Calculated properties

Sr2ZnS3 (space group Pnma), +2.4% biaxial strain in the (001) plane / HSE06@PBE / theoretical band gap E_g: 3.3 eV
sodium bismuth disulfide (space group I41/amd, no. 141), -2% (001) biaxial strain / PBEsol / mean atomic volume: 22 A^3/atom
GaAg3O3 (space group R32, no. 155) / WC / DOS within ~0.2 eV of E_F: 0.624 states/eV per atom
beta-indium(II) selenide, biaxially strained by -4.5% in the (0001) plane, cell otherwise fixed / HSE06@PBE / theoretical lowest direct bandgap: 1.685 eV; vs experiment: unstrained InSe (P63/mmc): band gap = 1.28 eV
AsSbSeTe2 (space group Imm2, no. 44) / PET-OMat-S (machine-learned potential) / mean atomic volume: 29 A^3/atom
Na6CSe (space group P-6m2, no. 187), at the lattice parameters of Na6CTe / LDA / DOS within ~0.2 eV of E_F: 0.223 states/eV per atom
LiAgTa2O6 (space group R32) / RPBE / theoretical band gap E_g: 2.0 eV
zirconium(III) nitride (space group F-43m, no. 216) / LDA / formation energy per atom: -1.7 eV atom⁻¹; vs experiment: ZrN (Fm-3m): formation enthalpy = -365.3 kJ/mol (298 K, NIST-JANAF thermochemical tables)
WNbS4, freestanding sheet / PBE / DOS within ~0.2 eV of E_F: 0.446 states/eV per atom
NbRuSr2O6 (space group P4/mmm, no. 123), -2% uniaxial deformation along [110] / PBE (remark: doubtful) / electron spin polarization in an energy window around E_F: -42.70 %
VTaSr2O7 (space group Cmcm, no. 63) / PBE+U / mean atomic volume: 13 A^3/atom
Mg3ZnO4 (space group Pm-3m), at 5 GPa / PBEsol / lowest optical-branch frequency at the BZ center (negative for an imaginary mode): 187.0 1/cm / direction-averaged optical dielectric constant: 3.658
NiCoFe2 (space group P2/m, no. 10), -2.4% (100) biaxial strain / PBE / magnetic moment: 1.9 μB/atom
Pt3PdGe4 (space group Pm, no. 6) / PET-OMat-S (machine-learned potential) / bulk modulus: 137 GPa
Zn5HgSe6 (space group Pm, no. 6), biaxially strained by +2% in the (001) plane, cell otherwise fixed / HSE06@PBE / theoretical lowest direct bandgap: 1.489 eV
W2V2S7Se (space group Pm) / r2SCAN+rVV10 / theoretical band gap E_g: 0.0 eV